| compound | space group | functional | volume [Å³ per atom] | measured |
|---|---|---|---|---|
| LaNi2Al3 | P6/mmm | DFT (r2SCAN) | 17 | LaNi2Al3 (Cmcm): volume 17.06 Å³/atom (diffraction) |